First-principles data

Calculations on PdNiSi2 (space group Pmn2_1) (using the PdNiGe2 cell parameters) with DFT (PBE) yield a DOS within ~0.2 eV of E_F of 0.279 states/eV per atom.

Calculations on Zr6CAs5 (space group C2/m) with DFT (PBEsol) yield an average volume per atom of 19 Å³/atom.

Calculations on a freestanding sheet of NbW2S3Se3 with RPBE yield a DOS within ~0.2 eV of E_F of 0.386 states/eV per atom.

With revPBE+D3(BJ), we obtain for In3GaP4 (space group Amm2) (C2 configuration) an average volume per atom of 24 Å³/atom.

With r2SCAN meta-GGA, we obtain for Pb2NiWO6 (space group I4/m) an enthalpy of formation of -1.7 eV atom⁻¹.

With PBE+U, we obtain for Hg2Fe2OF6 (space group Fd-3m) a net spin moment of 0.0 μ_B/atom.

Calculations on GeSiO4 (space group P-3m1) with DFT (PBEsol) yield a m_e* of 0.48 mₑ.

With MACE-MPA-0 (machine-learned potential), we obtain for H3Cu2O3Cl (space group R-3m) (+1.6% equibiaxial strain in (10-10)) an E_strained − E_unstrained of 1.140 meV/atom and an avg. in-plane stress (+ = tension) of 1.075 GPa.

With DFT (PBEsol), we obtain for NbP (space group I41md) a G_Hill of 113.2 GPa, a Hill-averaged Young's modulus of 286.6 GPa, a C11 of 347.6 GPa, a C12 of 169.7 GPa, a C13 of 133.5 GPa and a C33 of 282.4 GPa. Experiment gives it a C11 of 350 GPa (tetragonal non-centrosymmetric, single crystal, 77 K, ultrasound pulse-echo) and a C33 of 280 GPa (tetragonal, 1.8 K, ultrasound pulse-echo with density).

With r2SCAN meta-GGA, we obtain for Tl2Y2S3O (space group Pm) a m_e* of 0.65 mₑ.

With DFT-LDA, we obtain for AgFeP (space group P-62m) a net spin moment of 0.9 μ_B/atom.

With PBEsol+U, we obtain for Sr2ZrTiO6 (space group Fm-3m) a computed min. direct gap of 2.660 eV.

With PET-OMAD-S (machine-learned potential), we obtain for AgCuAu (space group I4mm) (remark: without LO-TO splitting) a maximum zone-center phonon frequency (no LO-TO splitting) of 200 cm^-1.

With PET-OMAD-S (machine-learned potential), we obtain for InGaAl2P4 (space group R3m) (-2% biaxial strain in the (0001) plane) (remark: without LO-TO splitting) a maximum zone-center phonon frequency (no LO-TO splitting) of 460 cm^-1.

With MACE-MPA-0 (machine-learned potential), we obtain for Na2MnCoAs2 (space group P-4m2) ((110)-plane biaxial strain: +1.6%, cell clamped out of plane) an E_strained − E_unstrained of 1.986 meV/atom and an avg. in-plane stress (+ = tension) of 0.996 GPa.

With DFT (PBE), we obtain for ZrO2 (space group P42/nmc) (+1.2% biaxial strain in the (001) plane) a computed min. direct gap of 3.905 eV. Experimentally, ZrO2 (tetragonal, P42/nmc) has a smallest direct gap of 5.87 eV (film, nanostructure, 5 nm layers in Al2O3 nanolaminate, Al2O3 absorption subtracted, optical transmission and reflection).

With HSE06@PBE, we obtain for LaAlO3 (space group Imma) a computed VBM–CBM gap of 5.5 eV. Experimentally, LaAlO3 (R-3c) has a band gap of 5.6 eV (single crystal, optical measurement).

Calculations on Zr2FeSe2S2 (space group Cm) (-0.5% equibiaxial strain in (001)) with SevenNet-l3i5+D3(BJ) (machine-learned potential) yield an E_strained − E_unstrained of 0.414 meV/atom and an avg. in-plane stress (+ = tension) of -0.665 GPa.

Calculations on Mg3Al2N4 (space group C2/c) (under uniaxial strain of +2.4% in the [100] direction) with r2SCAN meta-GGA yield a m_e* of 0.29 mₑ.

With DFT-LDA, we obtain for NiIr (space group Fd-3m) a spin polarisation near the Fermi level of -21.59 % and a largest local spin magnetic moment μ_spin of 0.660 Bohr magnetons.

Calculations on MgGeN2 (space group P3m1) with SCAN (remark: doubtful: the gap is so narrow that the bands may be inverted) yield an orientationally averaged effective hole mass (harmonic average) of 0.400 mₑ.

Calculations on VMnB4 (space group Pmmm) (-1.2% equibiaxial strain in (100)) with DFT (PBE) yield an average volume per atom of 8 Å³/atom.

Calculations on B31 NiSi ((001)-plane biaxial strain: +3%, cell clamped out of plane) with r2SCAN meta-GGA yield a DOS within ~0.2 eV of E_F of 0.249 states/eV per atom, an E_strained − E_unstrained of 27.54 meV/atom and an avg. in-plane stress (+ = tension) of 11.37 GPa.

Calculations on Cs2LiInI6 (space group P4/mmm) with MACE-MPA-0 (machine-learned potential) (remark: doubtful: it relaxed to a cell whose proportions differ from the given one's by over 8%) yield a lowest zone-center optical phonon frequency (negative if imaginary) of -29.79 cm^-1.

Calculations on CdCuO2 (space group R3m) (under uniaxial strain of +1% in the [0001] direction) with optB86b-vdW yield a DOS within ~0.2 eV of E_F of 0.783 states/eV per atom, a Fermi velocity averaged over the Fermi surface of 1.961 10⁵ m/s, a largest local spin magnetic moment μ_spin of 0.000 Bohr magnetons, an E_strained − E_unstrained of 0.326 meV/atom and a σ (uniaxial, tension positive) of 1.017 GPa.

With DFT (PBE), we obtain for SrSc2TiO6 (space group Imm2) (remark: doubtful: it includes the strain energy of another functional's geometry) an enthalpy of formation of -3.2 eV atom⁻¹.

Calculations on HfNbSi (space group Pnma) with DFT (PBE) yield an enthalpy of formation of -0.7 eV atom⁻¹.

Calculations on BaAlSn (space group P-6m2) with vdW-DF2 (remark: without LO-TO splitting) yield a maximum zone-center phonon frequency (no LO-TO splitting) of 266 cm^-1.

Calculations on cubic K3Bi (+2% uniaxial deformation along [110], cell otherwise fixed) with SevenNet-l3i5+D3(BJ) (machine-learned potential) (remark: without LO-TO splitting) yield a maximum zone-center phonon frequency (no LO-TO splitting) of 116 cm^-1.

With HSEsol, we obtain for AgBiO2 (space group P4mm) (using the AuBiO2 cell parameters) a computed VBM–CBM gap of 1.0 eV.

Calculations on Al2NAs (space group R3m) with DFT-LDA yield a computed VBM–CBM gap of 0.0 eV.

With DFT (PBEsol), we obtain for fluorite-type LaH2 (space group Fm-3m) a bulk modulus B_0 of 67 GPa. As measured, it has a bulk modulus of 66.7 GPa (at room temperature, by high-pressure x-ray diffraction).